Simulation summary

compound; space group; system; theory; remark; result; expt.
AlScSe₃; P3m1, trigonal; Sn_{Al} defect, site fraction 1/7; HSE06; -; "theoretical largest gap near E_F 1.138 eV; theoretical occupied-unoccupied gap 0.735 eV; total spin magnetic moment of the cell 1 μ_B; max. atomic spin moment m_s 0.179 μ_B"; -
SrPbTi2O6; Pmm2; N substituting for O (site 4 of 4), 16.7% N; HSEsol; doubtful; theoretical largest gap near E_F 1.734 eV; Pb0.5Sr0.5TiO3 (alloy): optical gap = 3.55 eV (film)
rubidium hexafluorosilicate; Fm3̄m, cubic; Cl_{F} defect, site fraction 1/24; PBE0@PBE; -; "theoretical largest gap near E_F 8.516 eV; theoretical occupied-unoccupied gap 8.516 eV"; -
α-silicon nitride; P31c, trigonal; C_{N} defect (site 2 of 4), site fraction 1/16; HSE06; doubtful: the run may have ended in a false, metastable or unconverged electronic or spin state; "theoretical largest gap near E_F 3.786 eV; theoretical occupied-unoccupied gap 0.000 eV; total spin magnetic moment of the cell 0.000 μ_B; max. atomic spin moment m_s 0.000 μ_B"; undoped Si3N4 (P31c): optical gap = 5.6 eV (powder, diffuse reflectance edge)
Ga3AlO6; R3; neutral O vacancy (site 1 of 2), 40-atom cell; GGA-PBE; -; "theoretical largest gap near E_F 2.460 eV; theoretical occupied-unoccupied gap 2.460 eV"; Al0.5Ga1.5O3 (alloy, monoclinic beta, C2/m): band gap = 5.15 eV (film, XPS energy loss onset)
AlGaIn₄N₆; P3m1, trigonal; neutral Alᵢ defect, periodic cell with 36 atoms; LDA; -; "theoretical largest gap near E_F 0.538 eV; theoretical occupied-unoccupied gap 0.000 eV"; -
Ti3ZrO8; Pmm2; -; PBEsol0; -; "theoretical largest gap near E_F 5.080 eV; theoretical occupied-unoccupied gap 5.080 eV"; -
zinc-blende GaN; F-43m; Si substituting for Ga, 1 in 16; revPBE+D3(BJ); -; "theoretical largest gap near E_F 1.935 eV; theoretical occupied-unoccupied gap 0.000 eV"; undoped GaN (cubic, F-43m): band gap = 3.23 eV (300 K)
calcite-type indium borate; R3̄c, rhombohedral; neutral Va_{In} defect, periodic cell with 40 atoms; vdW-DF; -; "theoretical largest gap near E_F 2.959 eV; theoretical occupied-unoccupied gap 0.000 eV"; undoped InBO3 (R-3c): band gap = 5.4 eV (powder)
matlockite (PbFCl); P4/nmm; -; HSE06@PBE; -; "theoretical largest gap near E_F 4.508 eV; theoretical occupied-unoccupied gap 4.508 eV"; band gap = 5.2 eV (single crystal, reflection spectroscopy)
CdMg2O3; I-4m2; Cu substituting for Mg, 10% Cu; GGA-PBEsol; -; "theoretical largest gap near E_F 0.631 eV; theoretical occupied-unoccupied gap 0.631 eV"; -
hafnium trisulfide; P2₁/m, monoclinic; +1.5% biaxial strain in the (001) plane; r2SCAN0; -; "theoretical largest gap near E_F 2.981 eV; theoretical occupied-unoccupied gap 2.981 eV"; unstrained HfS3 (monoclinic P2_1/m, P21/m): band gap = 2.45 eV (single crystal, UV-VIS absorption)
ordered MoS₀.₂₅Se₁.₇₅; Pm, monoclinic; neutral Hᵢ defect, periodic cell with 24 atoms; revTPSS; -; "theoretical largest gap near E_F 0.628 eV; theoretical occupied-unoccupied gap 0.000 eV"; -
Ca₂Mg₄AsBi₃; P3m1, trigonal; neutral Mg_{Ca} defect (6-fold site), periodic cell with 30 atoms; HSEsol; -; "theoretical largest gap near E_F 0.784 eV; theoretical occupied-unoccupied gap 0.784 eV"; -
ordered MgSe₀.₇₅S₀.₂₅; Pm3̄m, cubic; Cl_{S} defect, site fraction 1/4; HSE06; -; "theoretical largest gap near E_F 2.762 eV; theoretical occupied-unoccupied gap 0.000 eV"; -
lithium fluoride; Fm3̄m, cubic; neutral Va_{F} defect, periodic cell with 32 atoms; GGA-PBE; -; "theoretical largest gap near E_F 5.776 eV; theoretical occupied-unoccupied gap 1.437 eV"; undoped LiF (Fm-3m): band gap = 13.6 eV (direct)